monoclinic La₈As₄Se₃ [C2/m, no. 12] was studied in r2SCAN+rVV10, where its calculated energy gap equals 0.0 eV.
Within DFT-HSE06, monoclinic Sr₃Cr₂TiO₉ [C2, no. 5] is found to have a calculated energy gap of 2.3 eV.
Within DFT-r2SCAN, tetragonal Co₃Rh₂ [I4/mmm, no. 139] is found to have a calculated energy gap of 0.0 eV.
Within DFT-r2SCAN, cubic HfNi₇ [Fm3̄m, no. 225] is found to have a calculated energy gap of 0.0 eV.
Within DFT-r2SCAN, orthorhombic Au₂AgSn [Pmmn, no. 59] is found to have a calculated energy gap of 0.0 eV.
In2VBr4 [Pbam] was studied in DFT-HSE06, where its calculated energy gap equals 1.4 eV.
Within r2SCAN+rVV10, tetragonal Tl₅Hg₂I₄Br₅ [I4/mcm, no. 140] is found to have a calculated energy gap of 2.3 eV.
LiBaNb2O6F [I-4m2] was studied in DFT-HSE06, where its calculated energy gap equals 3.3 eV.
Within DFT-HSE06, orthorhombic AgSnTeSe₄ [Imma, no. 74] is found to have a calculated energy gap of 0.0 eV.
Within DFT-HSE06, tetragonal SrZnPH [P4/nmm, no. 129] is found to have a calculated energy gap of 1.6 eV.
Within DFT-HSE06, Ag3PtBr6F2 [C2/m] is found to have a calculated energy gap of 0.1 eV.
When Ba2In2O5 (Ima2) is measured, the optical gap is 2.94 eV (at an unstated temperature, by diffuse reflectance spectroscopy, on a polycrystal). Within DFT-HSE06, Ba2In2O5 [Pmm2] is found to have a calculated energy gap of 1.5 eV.